Calculated properties

cubic Cr (Im-3m) | PBEsol | ρ: 7.765 g/cm^3 | mean nearest-neighbour distance: 2.435 Å | lattice constant a: 2.812 Å | Cr-site bond length averaged over the 8 nearest neighbours: 2.435 Å [measured: density = 7.194 g/cm³ (bcc, 293 K, X-ray), a = 2.88 Å]
trigonal ordered W0.5Mo0.5N (P3m1) | PBEsol | atomic volume: 9.9 Å³/atom
cubic RhMn (Pm-3m), -2% biaxial strain in the (001) plane | revPBE | total magnetic moment per atom: 2.04 Bohr magnetons per atom
orthorhombic Al8CuAg3 (C222) | r2SCAN | atomic volume: 16.6 Å³/atom